Simulation summary

[rev-vdW-DF2] Sb2S2Te in R-3m, no. 166, under biaxial strain of +1.5% in the (0001) plane: volume per atom = 27.2 Å^3/atom
[PBEsol] GaIn3As4 in Pmn21: volume per atom = 26.7 Å^3/atom
[r2SCAN] Ca2As in I4/mmm: volume per atom = 27.3 Å^3/atom
[PET-MAD-S 1.6 (machine-learned potential)] half-Heusler BiCoZr, under uniaxial strain of -1% in the [110] direction: volume per atom = 19.5 Å^3/atom
[SevenNet-l3i5+D3(BJ) (machine-learned potential)] BiOF in P3m1, no. 156: volume per atom = 17.4 Å^3/atom; vs experiment: BiOF (P4/nmm): volume = 14.57 Å³/atom (diffraction)
[HSE12s] ZnPt2Ir in P4/mmm, no. 123: volume per atom = 14.4 Å^3/atom
[HSE06] Al2In3N5 in R3m, no. 160: volume per atom = 13.4 Å^3/atom
[LDA] zinc-blende SiGe, under biaxial strain of -1% in the (110) plane: volume per atom = 20.8 Å^3/atom
[PBEsol] GaInAsSb in Cc, no. 9: volume per atom = 28.2 Å^3/atom
[r2SCAN] Cu2BaBP in I4mm, no. 107: volume per atom = 17.7 Å^3/atom
[Hartree-Fock] B7P2Bi3Sb2 in R3m, no. 160: volume per atom = 17.6 Å^3/atom
[HSE06] wurtzite BeTe in P63mc, no. 186: volume per atom = 22.3 Å^3/atom